DFT results

D022 NbNi₃; HSE06; V/N 11.9 Å^3/atom; vs experiment: volume 12.14 Å³/atom (diffraction)
indium gallium aluminum phosphide (In₃Ga₂AlP₆) (space group C222, orthorhombic); PET-OMAD-S (machine-learned potential); V/N 22.7 Å^3/atom
intermetallic LaZnIn₂ (space group C2/m, monoclinic); PBEsol; V/N 24.3 Å^3/atom
β-tellurium(VI) oxide, uniaxial strain ∥ [0001]: +3%; PET-OMAD-S (machine-learned potential); V/N 12.3 Å^3/atom; vs experiment: unstrained TeO3 (R-3c): volume 11.35 Å³/atom (diffraction)
Mg₂Cd₃S₄Se (space group Imm2, orthorhombic), +0.75% (001) biaxial strain; PBEsol; V/N 24.6 Å^3/atom
In₂AlAsSb₂ (space group P3m1, trigonal), +2% (0001) biaxial strain; LC-ωPBE; V/N 30.0 Å^3/atom
Co2PtNi2 (space group C2/m); PBEsol; V/N 11.4 Å^3/atom
zinc molybdenum nitride (ZnMoN₂) (space group P6₃/mmc, hexagonal), -0.75% (101̄0) biaxial strain; r2SCAN; V/N 9.7 Å^3/atom